Formula & Space group & System & Method & Calculated band gap [eV] & observed \\
\hline
ordered Hf$_{0.5}$Zr$_{0.5}$O$_2$(010) slab & No. 65 & 6.9 Å thick film & PBEsol & 3.6 & - \\
Bi$_2$ScIn$_3$Sb$_2$Te$_{12}$ & - & freestanding sheet & PBE & 0.1 & - \\
antifluorite Rb2Se & Fm-3m & - & PBE & 1.8 & - \\
YSc2In2N5 & C2/m & (100) surface, 18.7 Å film & PBEsol & 0.0 & - \\
GaS & No. 186 & freestanding sheet, 2-layer & r2SCAN+D3(BJ) & 2.4 & GaS (2H hexagonal, P63/mmc): band gap 2.7 eV (few layers, 5 layers, spectroscopic imaging ellipsometry) \\
WSSe & No. 164 & freestanding sheet, 3-layer & LDA & 0.8 & WSSe (P3m1): optical gap 1.89 eV (film, 1 layer, 4 K, reflectance contrast and photoluminescence) \\
SnGe$_3$S$_2$Se$_2$ & No. 6 & - & r2SCAN+rVV10 & 1.3 & - \\
AlAs & - & (110)-oriented slab, approx. thickness 10 Å, Sb instead of the outermost As & PBE0@PBE & 1.5 & - \\
Ca4HfZr3S12 & Pm & - & PBE & 0.4 & - \\
NiCu$_5$(010) slab & No. 12 & 3.8 Å thick film & PBE & 0.0 & - \\
AlScGaN$_3$(110) slab & No. 107 & 4.3 Å thick film & PW91 & 1.3 & - \\
L12 Ni$_3$Mn & No. 221 & - & PW91 & 0.0 & band gap 0 eV (ordered fcc, metallic, no gap) \\